First-principles data

heazlewoodite (Ni3S2) by PET-MAD-S 1.6 (machine-learned potential) => average volume per atom 13.1 Å^3/atom [measured: volume 13.50 Å³/atom (diffraction)]
ordered MoS1.5Te0.5 [#8] by r2SCAN+D3(BJ) => m_h* (harmonic average over directions) 0.943 m_e
WMo2Si6 (tungsten molybdenum silicide) [#21], (001) slab, 6.6 Å thick by GGA-PBE (remark: doubtful: it includes the strain energy of another functional's geometry) => specific surface energy 1.97 J m⁻²
NiSiAs [#216], Si-site Ga, 1 out of 8 by optB88-vdW (remark: doubtful: it includes the strain energy of another functional's geometry) => ΔE_sub -0.46 eV
ordered Zr0.25Ti0.75O2 [#65], Ti-site Bi (site 1 of 2), 1 out of 6 by GGA-PBEsol => unit-cell parameter a 6.663 angstrom, b-axis length 6.704 angstrom, lattice parameter c 6.192 angstrom, ⟨d_NN⟩ (dopant site, 6-fold coordination) 2.192 angstrom, change in cell volume per atom 5.385 %
AlIn5As2Sb4 [#156], Sb-site S (site 3 of 4), 1 out of 16 by PW91 (remark: doubtful: it includes the strain energy of another functional's geometry) => ΔE_sub -0.41 eV
Pb2ZrTiO6 [Pmm2], Tl substituting for Pb, 1 in 8 by r2SCAN meta-GGA (remark: doubtful: it includes the strain energy of another functional's geometry) => ΔE_sub 2.10 eV
monoclinic ferroelectric SnPS3, neutral P-on-S antisite defect (site 1 of 6), 40-atom supercell by DFT-LDA (remark: doubtful: the moment doesn't fit the electron count, so bands are partly filled on this k-mesh) => net spin magnetization integrated over the cell 0.731 Bohr magnetons, highest spin magnetic moment among all atomic sites 0.115 Bohr magnetons
Cu6HfFeSb4 (copper hafnium iron antimonide) [#107] by GGA-PBE => average volume per atom 17.7 Å^3/atom
YAlSi (yttrium aluminum silicide) [#63] by PET-MAD-S 1.6 (machine-learned potential) => formation enthalpy -0.68 eV/atom
HfTi3O8 [Pm] by GGA-PBEsol => unit-cell parameter a 6.034 angstrom, b-axis length 3.790 angstrom, lattice parameter c 9.143 angstrom
ordered Sn0.25Ge0.75(11-20) surface [#160], d_slab = 4.2 Å, hydrogen termination by DFT-LDA => conduction band minimum below the vacuum level 3.35 eV
TiHf2NbO8 (titanium hafnium niobium oxide) [#47], neutral missing O atom (next to 2 Hf and 1 Nb), 36-atom supercell by optB88-vdW => mean density of states in a window of roughly ±0.4 eV centred on E_F 0.243 states/eV per atom
wurtzite AlN(10-10) surface [#186], 10.8 Å thick by PBE+D3 (remark: doubtful: it includes the strain energy of another functional's geometry) => specific surface energy 2.47 J m⁻²
C54 TiSi2 [#70] by GGA-PBEsol => average volume per atom 13.8 Å^3/atom [measured: volume 14.14 Å³/atom (diffraction)]
fcc Ti by GGA-PBEsol => mean density of states in a window of roughly ±0.2 eV centred on E_F 1.724 states/eV per atom, average electron speed at the Fermi level 3.391 10⁵ m/s
As2O3 [#43], 2D form, 1 monolayer by r2SCAN+D3(BJ) => cleavage energy 0.19 J m⁻²
ordered AlAs0.4Sb0.6 [#119] by GGA-PBEsol => formation enthalpy -0.21 eV/atom
V2Hf2CN3(010) surface [#12], 4.6 Å thick by DFT-LDA => mean density of states in a window of roughly ±0.2 eV centred on E_F 0.672 states/eV per atom
intermetallic MnFe2Co2 [#12] by PET-OMat-S (machine-learned potential) => bulk modulus B_0 137 GPa
zinc-blende InAs(110) surface [#216], 13.1 Å thick by HSE06+D3(BJ) => valence band maximum below the vacuum level 5.24 eV [measured: ionisation energy 5.42 eV ((110) face)]
MgSiO3 [C2/m] by DFT-LDA => calculated E_gap 4.31 eV [measured: MgSiO3 (enstatite, Pbca): band gap 8.8 eV (300 K, normal-incidence specular reflectance)]
intermetallic TiTaMo6 [#123], Ti-site Zr, 1 out of 4 by GGA-PBE => mean density of states in a window of roughly ±0.4 eV centred on E_F 0.645 states/eV per atom
ThReB4 (thorium rhenium boride) [#65], (010) slab, 9.5 Å thick by r2SCAN meta-GGA => WF 3.12 eV